Computed values

[HISS] ZrNiGe (Pnma), (001) surface, 10.9 Å film (remark: doubtful: it includes the strain energy of another functional's geometry): surface formation energy = 2.7 J/m^2
[HSE06] HfIrCoIn (F-43m): density of states within about 0.4 eV of the Fermi energy = 0.270 states/eV per atom, degree of spin polarisation around E_F = 61.15 %, maximum local spin moment = 1.668 μB
[r2SCAN+SOC] intermetallic Hf6PtSn (No. 200), neutral Hf(Pt), 32 atoms per supercell: density of states within about 0.4 eV of the Fermi energy = 1.037 states/eV per atom
[HSE06] intermetallic PtAg, (10-11)-oriented film, ~9 Å thick ({20-21} of the parent hexagonal lattice), outermost Ag replaced by Cu: electron work function = 4.7 eV
[HSE06] rutile GeO2 (P42/mnm): theoretical maximum gap around the Fermi energy = 3.770 eV, theoretical gap between the highest occupied and lowest unoccupied levels = 3.770 eV; vs measured: band gap = 4.68 eV (rutile, 10 K, optical absorption)
[r²SCAN] rubidium potassium cadmium silicide (RbKCdSi) (No. 38): Debye temperature Θ_D from the average sound velocity = 167.8 K
[r2SCAN+SOC] intermetallic TaPd (No. 129), Ga(Ta), 1/16 substitution: substitutional energy = -0.2 eV
[r2SCAN+SOC] intermetallic Pd5Sn (No. 67), (110) surface, film thickness 4.5 Å (remark: doubtful: it includes the strain energy of another functional's geometry): surface formation energy = 1.4 J/m^2
[HSE06] Ba2AgCu (P21/m), (010) surface, 4.6 Å film (remark: doubtful): theoretical band-gap energy = 0.3 eV
[SOGGA] SrAgCu2Sb2 (P-3m1), (10-10) surface, 7.6 Å film: density of states within about 0.2 eV of the Fermi energy = 0.444 states/eV per atom
[HSE06] TiPd5Cu2 (I4/mmm): density of states within about 0.2 eV of the Fermi energy = 0.264 states/eV per atom
[vdW-DF2] intermetallic Au6Sn2Bi (No. 15), (001) surface, film thickness 7.0 Å: density of states within about 0.2 eV of the Fermi energy = 0.375 states/eV per atom
[PBEsol] GeHfO3 (R3m): average volume per atom = 14 Å³ per atom
[DD-RSH-CAM] zinc telluride, S(Te), 6.25% S substitution: theoretical maximum gap around the Fermi energy = 2.396 eV, theoretical gap between the highest occupied and lowest unoccupied levels = 2.396 eV; vs measured: undoped ZnTe (cubic, F-43m): band gap = 2.26 eV (300 K)
[GW (G0W0 from r2SCAN)] In3Ga3Se5Te (P3m1), Tl substituting for In (site 3 of 3), 1 in 9: theoretical maximum gap around the Fermi energy = 1.270 eV, theoretical gap between the highest occupied and lowest unoccupied levels = 1.270 eV
[r2SCAN-L] SrGaP (Pnma), Cl substituting for P, 1 in 8: theoretical gap between the highest occupied and lowest unoccupied levels = 0.000 eV
[r²SCAN] intermetallic Ag3Zn3Al (No. 176): lattice parameter along the a axis = 7.486 Å, lattice constant c = 4.477 Å
[RS-DDH] YGaI4 (C2/m), neutral I vacancy (next to 2 Ga and 1 Y), 36-atom cell (remark: doubtful: the k-mesh, or the interpolation on it, may be too coarse): theoretical maximum gap around the Fermi energy = 1.812 eV
[PET-MAD-S 1.6 (machine-learned potential)] Y3AuAl3Ge2 (P-62m): single-crystal elastic constant C44 = 61.87 GPa, Hill-averaged Poisson ratio = 0.269, longitudinal wave speed c_L in a polycrystal = 4.795 km s⁻¹, transverse elastic wave velocity in the polycrystal = 2.694 km s⁻¹, Debye temperature Θ_D from the average sound velocity = 327.5 K
[PET-OMat-S (machine-learned potential)] CdPbAsP (No. 9), (010) surface, film thickness 4.3 Å: surface formation energy = 0.4 J/m^2
[r2SCAN+rVV10] intermetallic TaRu5Al4 (No. 123), Ir(Ru) (next to 4 Al, 6 Ru and 4 Ta), 1/20 substitution: substitutional energy = -0.4 eV
[r²SCAN] ZnIn2S2Se2 (No. 1), P(Se) (site 2 of 2), 1/10 substitution: substitutional energy = 1.9 eV
[optB88-vdW] Mo2V2S5Te3 (No. 156), Bi(Te) (site 1 of 3), 1/9 substitution: density of states within about 0.4 eV of the Fermi energy = 0.423 states/eV per atom, degree of spin polarisation around E_F = -20.99 %, net spin magnetization integrated over the cell = 4.477 μB, maximum local spin moment = 0.751 μB
[AM05] intermetallic Zr3TiVAg (No. 139): density of states within about 0.4 eV of the Fermi energy = 1.327 states/eV per atom, degree of spin polarisation around E_F = -3.59 %, maximum local spin moment = 0.703 μB
[r²SCAN] Al6N5As (R3), Si substituting for As, 1 in 4: lattice parameter along the a axis = 5.651 Å, lattice constant c = 15.62 Å, doped-site bond distance d_avg, averaged over the 4 nearest neighbours = 2.297 Å, volumetric strain based on volume per atom = 0.052 %
[PBEsol] Ga3SiCN3 (Pm), neutral N-on-Ga antisite (site 1 of 3), 32-atom cell: net spin magnetization integrated over the cell = 2 μB, maximum local spin moment = 0.591 μB
[rMS-RPBEl] silver indium hafnium sulfide (AgInHfS3) (No. 63), (010) surface, film thickness 7.5 Å (remark: doubtful: it includes the strain energy of another functional's geometry): surface formation energy = 0.2 J/m^2
[HSE06] NaBa3SrTa3O12 (R-3m) (remark: doubtful: the cell and its end members may not have kept one structure): NaBa4Ta3O12–NaSr4Ta3O12 mixing energy (Im-3m endmembers as reference) = 1.712 meV/atom
[r²SCAN] BaPbNb2O6 (P4/mmm): average volume per atom = 14 Å³ per atom
[r²SCAN] hafnium cobalt arsenide (HfCo4As2) (No. 136), Si(As), 1/8 substitution: density of states within about 0.4 eV of the Fermi energy = 0.604 states/eV per atom, degree of spin polarisation around E_F = -42.22 %, net spin magnetization integrated over the cell = 23.13 μB, maximum local spin moment = 1.576 μB
[PBEsol] scandium sesquisulfide (No. 167), (10-10) surface, film thickness 5.5 Å: IP = 6.7 eV
[r²SCAN] Sr3Rh2Cu (R-3c), neutral Sr vacancy, 24-atom cell, from the pure elements: formation energy = 2.1 eV